{"formula": "YZrTiNi9", "sg": "R3m", "xc": "vdW-DF-C09", "theoretical band gap [eV]": 0.00}
{"formula": "Y5S6", "sg": "C2/m", "xc": "PBEsol", "theoretical band gap [eV]": 0.00}
{"formula": "chalcopyrite copper indium sulfide", "xc": "HSE06", "theoretical band gap [eV]": 1.21, "expt.": "band gap 1.55 eV (chalcopyrite, single crystal, 4.2 K, photoluminescence)"}
{"formula": "Sn2ZnO3", "sg": "P4mm, No. 99", "xc": "rev-vdW-DF2", "theoretical band gap [eV]": 1.25}
{"formula": "AlGaTe2", "sg": "Cm", "case": "-3% biaxial strain in the (001) plane", "xc": "TM", "theoretical band gap [eV]": 1.11}
{"formula": "AuNi2Pd4Co", "sg": "P4mm, No. 99", "xc": "MGGAC", "theoretical band gap [eV]": 0.00}
{"formula": "LiRbSe", "sg": "P4/nmm, No. 129", "case": "uniaxially strained by +2.4% along [100], zero transverse strain", "xc": "PBE0@PBE", "theoretical band gap [eV]": 4.01}
{"formula": "Sn2Mg2SSe3", "sg": "P3m1", "case": "on the lattice of Pb2Mg2SSe3", "xc": "HSE06", "theoretical band gap [eV]": 1.40}
{"formula": "MnCdGe", "sg": "P4/nmm, No. 129", "xc": "HSE06", "theoretical band gap [eV]": 0.00}
{"formula": "CoPt2Ni5", "sg": "I4/mmm", "xc": "MS0", "theoretical band gap [eV]": 0.00}
{"formula": "CH7N7O4", "sg": "Pc, No. 7", "case": "+1.5% biaxial strain parallel to (001)", "xc": "rVV10", "theoretical band gap [eV]": 2.17}
{"formula": "Mn2TmGe2", "sg": "I4/mmm, No. 139", "case": "-3% biaxial strain parallel to (110)", "xc": "HSE06", "theoretical band gap [eV]": 0.00}